Calculated properties

Formula, Symmetry, experiment, Functional, Result
Cr2O, "Pbcn, orthorhombic", -, GGA-PBEsol, cell volume per atom 9.4 Å^3/atom
CN2O2Yb2, "P-3m1, trigonal", a = 3.641 Å (powder X-ray diffraction), GGA-PBEsol, unit cell dimension a 3.599 Å; c 8.032 Å; mass per unit volume 7.708 g cm⁻³; mean distance to the closest neighbouring atom 1.763 Å